{"compound": "Ga2Zn2YCa", "space_group": "No. 164", "system": "-1% biaxial strain in the (0001) plane", "method": "r²SCAN", "volume [Å³ per atom]": 21}
{"compound": "SiGe", "space_group": "No. 187", "system": "+1.5% biaxial strain in the (10-10) plane, other dimensions held", "observed": "Si0.5Ge0.5 (diamond-type random alloy, Fd-3m): highest zone-centre phonon = 490 cm⁻¹ (film, 300 K, Raman scattering)", "method": "HSE06", "remark": "without LO-TO splitting", "top optical phonon [cm⁻¹]": 457}
{"compound": "Sc2PdSi2", "space_group": "C2/m", "system": "+2.4% uniaxial strain along [001], other dimensions held", "method": "r²SCAN", "remark": "doubtful: the average over energy may be far from the value at the Fermi level itself, and can even change the other way", "density of states within about 0.2 eV of the Fermi level [states/eV per atom]": 0.690}
{"compound": "Fe2TeSeS2", "space_group": "Pm", "system": "+1% biaxial strain in the (100) plane", "method": "r²SCAN", "longest distance from Se to its first shell of neighbours [Å]": 2.579, "strain normal to the (100) plane [%]": -0.613}